First-principles data

Ba2BN2H3 (space group #8) by r²SCAN -> density ρ 4.17 g/cm³, decomposition energy (negative if stable) 99 meV atom⁻¹, E_coh per atom 4.14 eV/atom
Rb2LiVCl6 (rubidium lithium vanadium chloride) (space group #166) by r²SCAN -> formation energy per atom -2.0 eV/atom
Cs2O (cesium oxide) (space group #97) by GGA-PBE -> density ρ 4.95 g/cm³, decomposition energy (negative if stable) 197 meV atom⁻¹, E_coh per atom 2.30 eV/atom [lab value: Cs2O (R-3m): cohesive energy = 723 kJ/mol (atomization energy of the solid, per formula unit); Cs2O (hexagonal, R-3m): density = 4.65 g/cm³ (298 K)]
Gd2AuScO6 (gadolinium gold scandium oxide) (space group #2) by r²SCAN -> site magnetic moment (max.) 6.85 μB, magnetic polarization J 0.00 T, energy of the lowest non-ferromagnetic order relative to the ferromagnetic state -3 meV per magnetic atom
W2CoNiSi2 (tungsten cobalt nickel silicide) (space group #63) by r²SCAN -> atomic volume 12 Å3/atom
Be2ScF7 (beryllium scandium fluoride) (space group #12) by r²SCAN -> density ρ 1.93 g/cm³, decomposition energy (negative if stable) 43 meV atom⁻¹, E_coh per atom 5.54 eV/atom
BaAgBS3 (space group #174) by r²SCAN -> density ρ 3.60 g/cm³, decomposition energy (negative if stable) 48 meV atom⁻¹, E_coh per atom 4.40 eV/atom
HfZrSe4 (space group P2/m) by r2SCAN+rVV10 -> density ρ 6.38 g/cm³, decomposition energy (negative if stable) 1 meV atom⁻¹, E_coh per atom 5.47 eV/atom
Cs2Ni3Se4 (cesium nickel selenide) (space group #69) by r2SCAN+rVV10 -> magnetization M 0.0 Bohr magnetons per atom
NiPtO2 (nickel platinum oxide) (space group #194) by r²SCAN -> formation energy per atom -0.9 eV/atom
Al3CrO6 (space group R32) by r2SCAN+U -> formation energy per atom -3.1 eV/atom
PbI2 (lead iodide) (space group #227) by GGA-PBE -> atomic volume 48 Å3/atom [lab value: PbI2 (R-3m): volume = 41.84 Å³/atom (diffraction)]
YAlGeO5 (space group #55) by r²SCAN -> density ρ 5.27 g/cm³, decomposition energy (negative if stable) 16 meV atom⁻¹, E_coh per atom 6.22 eV/atom
monoclinic Sm2O3 by GGA-PBEsol -> atomic volume 15 Å3/atom [lab value: volume = 14.97 Å³/atom (diffraction)]
Cs2AuN3 (space group P4/mmm) by r²SCAN -> magnetization M 0.0 Bohr magnetons per atom
Na2H4TeO6 (space group #43) by r2SCAN+rVV10 -> magnetization M 0.0 Bohr magnetons per atom